Calculated properties

Task: estimate the HSE06@PBE result for trigonal lithium niobate.
Answer: calculated band gap E$_{g}$ 5.5 eV
As measured, it has an optical gap of 3.78 eV (single crystal, indirect, non-reduced crystal, optical absorption).

Q: What does GW (G0W0 from PBE) give for 2H-chromium diselenide (-1% biaxial strain in the (0001) plane)?
A: The calculated band gap E$_{g}$ is 1.0 eV.
In experiments on CrSe2 (1H (trigonal prismatic) monolayer, P63/mmc), the band gap is 0.75 eV (monolayer, film, nanostructure, scanning tunneling spectroscopy).

Q: What does HSE03 give for trigonal LaLuAl$_{2}$O$_{6}$ (P$\bar{3}$m1, #164) (remark: doubtful)?
A: The calculated band gap E$_{g}$ is 4.0 eV.

Task: estimate the HSE06@PBE result for CdZn3Se2Te2 (P-4m2).
Answer: calculated band gap E$_{g}$ 1.5 eV

Task: estimate the revTPSS result for trigonal ordered Sc$_{0.5}$In$_{0.5}$N (P$\bar{3}$m1, #164) (+1.2% uniaxial strain along [0001]).
Answer: calculated band gap E$_{g}$ 0.7 eV

Q: What does PBE0 give for rhombohedral InGaZnO$_{4}$ (IGZO) (R3m, #160) (-4.5% uniaxial strain along [0001])?
A: The calculated band gap E$_{g}$ is 4.0 eV.
Experiment gives unstrained InGaZnO4 (R-3m) a band gap of 3.27 eV (powder, optical gap).

Q: What does DFT (LDA) give for orthorhombic Ta$_{2}$O$_{5}$ (tantalum pentoxide) (Cmmm, #65)?
A: The calculated band gap E$_{g}$ is 2.1 eV.
When Ta2O5 (orthorhombic) is measured, the band gap is 4.1 eV.

Task: estimate the WC result for tetragonal Cu$_{3}$Te$_{2}$ (P4mm, #99).
Answer: calculated band gap E$_{g}$ 0.0 eV

Task: estimate the DFT-PBE result for Mg4S3Te (Cm) (at 4 GPa).
Answer: calculated band gap E$_{g}$ 2.1 eV

Q: What does LDA+SOC give for rhombohedral barium titanate (+3% biaxial strain in the (0001) plane, other dimensions held)?
A: The calculated band gap E$_{g}$ is 2.7 eV.
When BaTiO3 (P4mm) is measured, the band gap is 3.2 eV (undoped).

Task: estimate the GW (G0W0 from PBE) result for tetragonal TiO$_{2}$ (titanium dioxide) (P4$_{2}$/nmc, #137).
Answer: calculated band gap E$_{g}$ 3.8 eV
When TiO2 (anatase, I41/amd) is measured, the band gap is 3.2 eV.

Task: estimate the PBE+D3(BJ) result for FeNbS4 (P-6m2) (spins alternating (10-10) planes).
Answer: calculated band gap E$_{g}$ 0.0 eV